Task: estimate the PBEsol result for Sr2Cu2MgO2Se2 (space group I4/mmm).
Answer: electron effective mass m* 0.18 m0

Task: estimate the r²SCAN result for CoCuSn<sub>6</sub> (space group R-3, no. 148).
Answer: ΔH<sub>f</sub> 0.19 eV per atom

Q: What does HSE06+D3(BJ) give for titanium diselenide (space group R-3m, no. 166) (at 4 GPa)?
A: The density of electronic states g(E) within roughly 0.2 eV on either side of the Fermi level is 0.130 states/eV per atom.

Task: estimate the r2SCAN0 result for pyrochlore scandium disilicate.
Answer: calculated direct gap E<sub>g</sub>,dir 6.889 eV

Task: estimate the Stillinger-Weber (force field) result for CdHgSSe (space group P3m1, no. 156).
Answer: mean atomic volume 26.4 Å³ per atom

Task: estimate the GW (G0W0@r2SCAN) result for krypton (space group P6<sub>3</sub>/mmc, no. 194).
Answer: calculated direct gap E<sub>g</sub>,dir 11.68 eV
Experimentally, Kr (Fm-3m) has a band gap of 11.6 eV (exciton series limit in absorption and reflection).

Q: What does r2SCAN0 give for AgGaTe2 (space group I-42d) (+1.5% biaxial strain in the (001) plane)?
A: The calculated direct gap E<sub>g</sub>,dir is 1.980 eV.
Experiment gives unstrained AgGaTe2 (I-42d) a band gap of 1.32 eV.

Task: estimate the vdW-DF-cx result for cubic Ba2BiTaO6 (space group Fm-3m).
Answer: hole conductivity effective mass (directional harmonic mean) 0.359 m0

Q: What does PBEsol+D3(BJ) give for SrCu (space group P6<sub>3</sub>/mmc, no. 194)?
A: The mean atomic volume is 27.8 Å³ per atom.

Q: What does SevenNet-0 (machine-learned potential) give for ZrNi2Ge (space group P63/mmc)?
A: The Voigt–Reuss–Hill shear modulus is 42.60 GPa, the Young's modulus E in the Hill approximation is 116.8 GPa, the C<sub>11</sub> is 201.9 GPa, the C<sub>12</sub> is 130.2 GPa, the C<sub>13</sub> is 112.3 GPa and the C<sub>33</sub> is 252.0 GPa.

Q: What does LDA give for Sc<sub>2</sub>FeTl<sub>4</sub>Sn<sub>2</sub> (space group I4/mmm, no. 139)?
A: The magnetization M is 0.00 Bohr magnetons per atom.

Q: What does SG4 give for HgCdSTe (space group R3m, no. 160)?
A: The calculated VBM–CBM gap is 0.00 eV.

Task: estimate the DSH result for ordered inverse spinel zinc orthotitanate.
Answer: calculated direct gap E<sub>g</sub>,dir 5.367 eV
Experimentally, Zn2TiO4 (cubic inverse spinel, Fd-3m) has an optical gap of 3.56 eV (direct Tauc plot, phase assigned within multiphase powder, diffuse reflectance Tauc plot).

Q: What does PBEsol give for SrRhO<sub>6</sub>Br (space group P312, no. 149)?
A: The mean atomic volume is 13.4 Å³ per atom.

Q: What does r²SCAN give for NiAg<sub>4</sub> (space group Immm, no. 71) (fixed AuAg<sub>4</sub> cell)?
A: The average nearest-neighbor distance is 2.782 Å and the average nearest-neighbor distance at the 12-coordinate Ni site is 2.862 Å.

Q: What does MACE-MPA-0 (machine-learned potential) give for Sr<sub>2</sub>TiNbO<sub>6</sub> (space group I4/m, no. 87) (remark: without LO-TO splitting)?
A: The highest Γ-point phonon frequency is 704 cm⁻¹.

Q: What does PBEsol give for zincblende zinc selenide (space group F-43m, no. 216) ([110]–[001] shear strain: +1.2%)?
A: The calculated VBM–CBM gap is 1.21 eV.
Experiment gives unstrained ZnSe (F-43m) a band gap of 2.7 eV (bulk).

Q: What does r²SCAN give for PtNi<sub>2</sub>CuTi<sub>4</sub> (space group P4mm, no. 99) (remark: doubtful)?
A: The Voigt–Reuss–Hill shear modulus is 32.23 GPa and the Poisson's ratio (Hill) is 0.410.

Task: estimate the r2SCAN+D3(BJ) result for AsOF (space group Pnma, no. 62).
Answer: calculated direct gap E<sub>g</sub>,dir 4.809 eV

Q: What does SOGGA11 give for FrRb<sub>2</sub>VTe<sub>4</sub> (space group I-42m, no. 121) (fixed FrRb<sub>2</sub>TaTe<sub>4</sub> cell)?
A: The calculated VBM–CBM gap is 0.98 eV.

Q: What does r²SCAN give for α-NaHg (at 4 GPa)?
A: The density of electronic states g(E) within roughly 0.4 eV on either side of the Fermi level is 0.358 states/eV per atom.

Q: What does PBEsol give for SrPdBr6 (space group R-3) (-1% uniaxial strain along [1-100])?
A: The calculated direct gap E<sub>g</sub>,dir is 0.873 eV.

Q: What does LDA give for sodium chromate (space group R-3, no. 148) ((0001)-plane biaxial strain: +1%, cell clamped out of plane)?
A: The strain energy per atom is 0.871 meV atom⁻¹ and the mean biaxial stress (tension positive) is 0.895 GPa.

Task: estimate the PBEsol result for ScPdCu<sub>3</sub>Ni (space group R3m, no. 160).
Answer: calculated VBM–CBM gap 0.00 eV